Simulation summary

When cubic Laves phase Fe2Lu is calculated with r2SCAN+D4, the spin magnetic moment μS on the lutetium atom is 0.46 μB and the spin magnetic moment μS on the iron atom is 2.49 μB. When Fe2Lu (Fd-3m) is measured, the ordered moment is 1.67 μB (for Fe, polarized neutron scattering).

When Lu in P6_3/mmc is calculated with r2SCAN+D4, the spin magnetic moment μS on the lutetium atom is 0.32 μB.